- NbCu2KS4 in P2: DFT (r2SCAN) theoretical electronic band gap 2.0 eV
- Mn4SrCs2As4 in I4/mmm: r²SCAN+rVV10 theoretical electronic band gap 0.7 eV
- AlNi2NaO6 in C2/m: r²SCAN+rVV10 theoretical electronic band gap 1.9 eV
- NiKO2 in Pna2_1: r²SCAN+U theoretical electronic band gap 1.8 eV
- RbSb in P2_12_12_1: DFT (PBE) theoretical electronic band gap 0.6 eV [observed: band gap = 0.88 eV]
- Bi4Au3La3 in I-43d: hybrid DFT (HSE06) theoretical electronic band gap 0.8 eV
- Zn2MgLa in Fm-3m: DFT (PBE) theoretical electronic band gap 0.0 eV [observed: Zn2MgLa (phase not stated): band gap = 0 eV (a metal, no gap)]
- I-WCu2Se4: hybrid DFT (HSE06) theoretical electronic band gap 2.0 eV
- SnRbBr3 in R3c: hybrid DFT (HSE06) theoretical electronic band gap 2.7 eV
- LaSeBr in Pbca: DD-r²SCANH with spin-orbit coupling theoretical electronic band gap 3.7 eV
- PbGeMo2S6 in Pc: hybrid DFT (HSE06) theoretical electronic band gap 1.0 eV
- rhombohedral BiAgSe2: hybrid DFT (HSE06) theoretical electronic band gap 0.7 eV [observed: BiAgSe2 (P-3m1): band gap = 0.6 eV (at an unstated temperature)]
- AlNa3F6 in Fm-3m: GW (G₀W₀@r²SCAN) theoretical electronic band gap 11.5 eV
- defect stannite In2HgTe4: hybrid DFT (HSE06) theoretical electronic band gap 1.2 eV [observed: band gap = 0.9 eV (defect stannite, single crystal, 300 K, direct, E perpendicular to c, electroreflectance)]
- KLiS2O7 in P1: hybrid DFT (HSE06) theoretical electronic band gap 7.2 eV
- Be3Rb2TeSe3 in Cc: HSEsol theoretical electronic band gap 3.5 eV
- KN3 in R-3m: DFT (PBEsol) theoretical electronic band gap 4.3 eV
- HgTl2O2 in C2/m: HSE06 with spin-orbit coupling theoretical electronic band gap 1.6 eV
- In2MgSe4 in P2_1/m, start: r²SCAN: GW (G₀W₀@r²SCAN) theoretical electronic band gap 2.2 eV
- AcSCl in Pnma: DFT (r2SCAN) theoretical electronic band gap 3.6 eV
- WOBr4 in I4: an optimally tuned hybrid with spin-orbit coupling theoretical electronic band gap 2.0 eV
- c-BP: hybrid DFT (HSE06) theoretical electronic band gap 1.9 eV [observed: band gap = 2.0 eV (zinc blende)]
- orthorhombic BaF2: DFT (r2SCAN) theoretical electronic band gap 7.8 eV [observed: BaF2 (Fm-3m): band gap = 10.5 eV]
- Cu3Mo2Cl9 in Cm: DFT (r2SCAN) theoretical electronic band gap 1.6 eV